Computed values

Pt₃S₈ (space group R3̄, No. 148) by DFT (PBEsol) => volume 17.7 Å³/atom
Hf2TaIrO8 (space group Cmm2) by DFT (PBEsol) => volume 11.8 Å³/atom
Ge9C (space group R3m), +0.8% uniaxial strain along [0001] by HSE06 hybrid DFT => volume 20.9 Å³/atom
Ti₃NbB₄ (space group Cm, No. 8) by SevenNet-l3i5 (machine-learned potential) => volume 10.9 Å³/atom
KCa₂InCl₆ (space group R3, No. 146) by DFT-LDA => volume 27.4 Å³/atom
CrNi₂Ag (space group P4/mmm, No. 123), 10 GPa by BLYP => volume 12.6 Å³/atom
Al₃NPAs (space group P3m1, No. 156), -0.5% (112̄0) biaxial strain by TM => volume 17.3 Å³/atom
Hf₆PtAl₂ (space group P6̄2m, No. 189), -2% (112̄0) biaxial strain by HISS => volume 19.7 Å³/atom
AuCdGaTe3 (space group P1) by B3LYP => volume 33.8 Å³/atom
KTaO₃ (potassium tantalum oxide) (space group Pm3̄m, No. 221) by revTPSS => volume 12.9 Å³/atom [experimental value: volume = 12.69 Å³/atom (298 K, diffraction)]
Pb₃Zn₂Te₅ (space group R3m, No. 160) by rVV10 => volume 34.3 Å³/atom
Ag₂HgGeTe₄ (space group I4̄2m, No. 121), +0.5% (100) biaxial strain by optPBE-vdW => volume 33.9 Å³/atom
BaRa₂PbF₈ (space group P4/mmm, No. 123) by DFT (PBEsol) => volume 19.6 Å³/atom
CoNi₂Fe₃ (space group C2/m, No. 12) by r2SCAN meta-GGA (remark: doubtful: it relaxed to a cell whose proportions differ from the given one's by over 8%) => volume 11.3 Å³/atom
Sr6SnSiNF (space group F-43m) by SevenNet-0+D3(BJ) (machine-learned potential) => volume 27.2 Å³/atom
Hf₃TiRh₄As₄ (space group P4̄3m, No. 215) by PET-OMAD-S (machine-learned potential) => volume 17.7 Å³/atom